| formula | space group | system | functional | remark | highest phonon wavenumber at q = 0 (without LO–TO splitting) [cm-1] | expt. |
|---|---|---|---|---|---|---|
| 1T-SnS2 | - | - | rev-vdW-DF2 | without LO-TO splitting | 327 | highest zone-centre phonon = 339 cm⁻¹ (single crystal, room-temperature far-infrared reflectivity) |
| MgNa2SiSe4 | I-42m | fixed MgAg2SiSe4 cell | PET-OMAD-S (machine-learned potential) | without LO-TO splitting | 435 | - |
| AgVF6 | C2/m | uniaxial strain ∥ [010]: -1% | DFT (PBEsol) | without LO-TO splitting | 621 | - |
| Cu2AlBSe4 | I-4 | - | hybrid DFT (HSE06) | without LO-TO splitting | 568 | - |
| C2ClNO | P-1 | 3 GPa | rVV10 | without LO-TO splitting | 2230 | - |
| NbAu2 | I4/mmm | - | DFT (PBEsol) | without LO-TO splitting | 198 | - |
| Zn6HgS6Se | R3m | - | DFT (r2SCAN) | without LO-TO splitting | 338 | - |
| Pb5Se4Te | R-3m | - | DFT (r2SCAN) | without LO-TO splitting | 147 | - |
| VBiO5 | C2/c | +1.5% biaxial strain in the (001) plane, other dimensions held | DFT (PBEsol) | without LO-TO splitting | 872 | - |
| Ge3Si5 | R3m | uniaxial strain ∥ [0001]: +0.8% | GFN1-xTB (tight binding) | without LO-TO splitting | 440 | - |
| Zr4RuRh | P4/mmm | - | DFT (PBEsol) | without LO-TO splitting | 240 | - |
| Sr2OS | R-3m | - | DFT (PBEsol) | without LO-TO splitting | 320 | - |
| Sr2Au2ZnSi5 | Amm2 | uniaxial strain ∥ [100]: -1% | DFT (PBEsol) | without LO-TO splitting | 351 | - |
| CsAuF6 | R-3 | -1% biaxial strain in the (10-10) plane | DFT (PBEsol) | without LO-TO splitting | 614 | unstrained CsAuF6 (R-3): highest zone-centre phonon = 640 cm⁻¹ (powder, infrared absorption) |
| SbNS2F6 | C2/m | 3 GPa | rVV10 | without LO-TO splitting | 1485 | - |
| CsTbS2 | P63/mmc | - | DFT (r2SCAN) | without LO-TO splitting | 280 | - |